Formula & Symmetry & System & Functional & Remark & Result & observed \\
\hline
TaAlCu4 & F-43m & - & EAM (force field) & - & volume per atom 13.6 A^3/atom & - \\
WPd2In & P4/mmm & - & PBEsol & doubtful & phonon contribution to the basal-plane electrical resistivity at 300 K 17.63 μΩ cm; phonon contribution to the c-axis resistivity at 300 K 13.68 μΩ cm; electron-phonon coupling parameter 0.469; mean free path le of conduction electrons at 300 K 7.663 nm & - \\
TiZrNi & I4mm & - & PBEsol & - & (ρλ)_avg over directions 10.79 10⁻¹⁶ Ω m²; ρλ perpendicular to the c-axis 9.809 10⁻¹⁶ Ω m²; ρλ product along [001] 13.47 10⁻¹⁶ Ω m²; Poisson's ratio (Voigt–Reuss–Hill average) 0.353; longitudinal sound velocity vl (polycrystalline) 5.385 km s⁻¹; speed of sound (shear waves, polycrystal) 2.564 km s⁻¹ & - \\
β-InSe & P63/mmc & -1% uniaxial strain along [1-100] & HSE06+D3 & without LO-TO splitting & top zone-centre optical mode 231 cm^-1 & unstrained InSe (P63/mmc): highest zone-centre phonon 227 cm⁻¹ (micro-Raman at room temperature) \\
WPd2Ag & P4/mmm & - & HSE06 & - & density of states within about 0.2 eV of the Fermi energy 0.348 states/eV per atom; average band velocity magnitude at EF 7.121 10⁵ m/s; modulus of rigidity (Hill average) 74.25 GPa; VRH Young's modulus 195.4 GPa; C11 342.7 GPa; C12 84.98 GPa & - \\
VNbC2 & I4_1/amd & - & BEEF-vdW & - & formation energy -0.47 eV/atom & - \\
magnesium thioaluminate (MgAl2S4) & P-42m & - & r2SCAN & - & total (electronic + ionic) dielectric constant 6.9 & - \\
ZrGe2C3 & Imm2 & - & r2SCAN & - & hole effective mass mh* harmonically averaged over directions 0.660 m0 & - \\